Task: estimate the PBEsol+SOC result for CrSiTe3 in R-3.
Answer: largest single-site spin moment (m_max) 3.069 μ_B and magnitude of the largest atomic orbital magnetic moment 0.007 μ_B
In experiments on it, the ordered moment is 2.86 μB (layered rhombohedral, single crystal, for Cr, 2 K, dc magnetization).

Q: What does HISS give for O12Ti6W in R-3?
A: The largest single-site spin moment (m_max) is 0.784 μ_B.

Q: What does HISS give for MoS5TeV2 in P3m1 (keeping the W2MoS5Te lattice)?
A: The largest single-site spin moment (m_max) is 1.710 μ_B.

Q: What does PBEsol+SOC give for Ni2O7PV in Cm?
A: The largest single-site spin moment (m_max) is 1.564 μ_B and the magnitude of the largest atomic orbital magnetic moment is 0.177 μ_B.

Q: What does GGA-PBEsol give for CsF6Os in R-3 (-1.5% strain applied along the [1-100] axis)?
A: The largest single-site spin moment (m_max) is 1.587 μ_B.

Q: What does r²SCAN+SOC give for CsNdO2 in R-3m (at 4 GPa)?
A: The largest single-site spin moment (m_max) is 2.651 μ_B and the magnitude of the largest atomic orbital magnetic moment is 0.567 μ_B.

Task: estimate the HSE result for CaF6VZn in P312 (+3.6% (0001) biaxial strain, out-of-plane dimension fixed).
Answer: largest single-site spin moment (m_max) 2.482 μ_B, E_strain 19.48 meV per atom and mean in-plane normal stress in the tension-positive convention 5.997 GPa

Task: estimate the r²SCAN+rVV10 result for C5CrSi3Ti in P3m1.
Answer: largest single-site spin moment (m_max) 1.803 μ_B

Q: What does DFT-LDA give for MgO3V in Cmcm?
A: The largest single-site spin moment (m_max) is 0.968 μ_B.

Q: What does MGGAC give for orthorhombic CuGeO3 in Pmma (+1% (001) biaxial strain, out-of-plane dimension fixed) (remark: not the ground state)?
A: The largest single-site spin moment (m_max) is 0.736 μ_B.

Task: estimate the DFT-LDA result for Cu3GaTi2 in P4/mmm (keeping the Ti2Ru3Ga lattice).
Answer: largest single-site spin moment (m_max) 0.001 μ_B

Q: What does HSE give for LiLu2O6Ru in P2_1/c (-0.8% strain applied along the [010] axis)?
A: The largest single-site spin moment (m_max) is 1.838 μ_B, the E_strain is 0.378 meV per atom and the σ (uniaxial, tension positive) is -1.363 GPa.

Task: estimate the r²SCAN result for M'-GdO4Ta (+2% biaxial strain parallel to (001)).
Answer: largest single-site spin moment (m_max) 6.928 μ_B, E_strain 7.990 meV per atom and mean in-plane normal stress in the tension-positive convention 4.859 GPa

Task: estimate the HSE result for Cl6MgV in R-3 (keeping the MgCrCl6 lattice).
Answer: largest single-site spin moment (m_max) 1.064 μ_B

Q: What does sX-LDA give for double perovskite Ba2ErO6Sb?
A: The largest single-site spin moment (m_max) is 2.926 μ_B.

Q: What does HISS give for CoGa2Se4 in I-42m (+1.5% biaxial strain parallel to (001))?
A: The largest single-site spin moment (m_max) is 2.645 μ_B, the E_strain is 2.960 meV per atom and the mean in-plane normal stress in the tension-positive convention is 1.303 GPa.

Task: estimate the HSE result for GdScO3 in Pnma (-1% uniaxial strain along [001]).
Answer: largest single-site spin moment (m_max) 6.928 μ_B, E_strain 0.905 meV per atom and σ (uniaxial, tension positive) -2.299 GPa

Task: estimate the WC result for Ge4MnSSe4 in R3m (remark: not the ground state).
Answer: largest single-site spin moment (m_max) 4.317 μ_B

Q: What does HSE give for Cd5NiO6 in C2/m?
A: The largest single-site spin moment (m_max) is 1.751 μ_B.

Q: What does r²SCAN give for BaO6OsRu in P312 (remark: doubtful)?
A: The largest single-site spin moment (m_max) is 1.429 μ_B.

Task: estimate the AM05 result for CoPd7 in Fm-3m.
Answer: largest single-site spin moment (m_max) 0.000 μ_B

Task: estimate the BLYP+U result for FeNbO4 in Pnc2 (remark: not the ground state).
Answer: largest single-site spin moment (m_max) 4.253 μ_B

Q: What does MVS give for Ca5VO6 in C2/m (-2% uniaxial strain along [010]) (remark: not the ground state)?
A: The largest single-site spin moment (m_max) is 2.594 μ_B.

Q: What does HSE give for corundum O3V2 in R-3c (+2% biaxial strain parallel to (11-20)) (remark: doubtful: it relaxed to a cell whose proportions differ from the given one's by over 8%)?
A: The largest single-site spin moment (m_max) is 1.669 μ_B, the E_strain is 8.699 meV per atom and the mean in-plane normal stress in the tension-positive convention is 6.805 GPa.
As measured, unstrained O3V2 (R-3c) has an ordered moment of 1.2 μB (for V).

Task: estimate the HSE06+D3(BJ) result for CuC2N2Se2 in P-1 (on the lattice of CuC2N2S2).
Answer: largest single-site spin moment (m_max) 0.594 μ_B

Q: What does HSE give for IrO6RuSr in P312 (remark: doubtful)?
A: The largest single-site spin moment (m_max) is 1.948 μ_B.

Q: What does HSEsol give for AlNaO4V in I-4?
A: The largest single-site spin moment (m_max) is 0.777 μ_B.

Task: estimate the HSE03 result for MgMn2O7Zn4 in R3m (remark: not the ground state).
Answer: largest single-site spin moment (m_max) 4.235 μ_B

Q: What does LAK give for FeLiO2 in C2/m?
A: The largest single-site spin moment (m_max) is 4.136 μ_B.
In experiments on FeLiO2 (tetragonal, I41/amd), the ordered moment is 4.5 μB (for Fe, 77 K).

Q: What does r²SCANh give for As6C6Mn2Ru in P-31m?
A: The largest single-site spin moment (m_max) is 4.343 μ_B.

Task: estimate the r²SCANh result for CuC4N2H4Cl2 in C2/m (3 GPa).
Answer: largest single-site spin moment (m_max) 0.657 μ_B

Task: estimate the r²SCAN result for C2MgMnO6 in R-3 (-1% biaxial strain parallel to (10-10)).
Answer: largest single-site spin moment (m_max) 4.438 μ_B, E_strain 1.265 meV per atom and mean in-plane normal stress in the tension-positive convention -2.109 GPa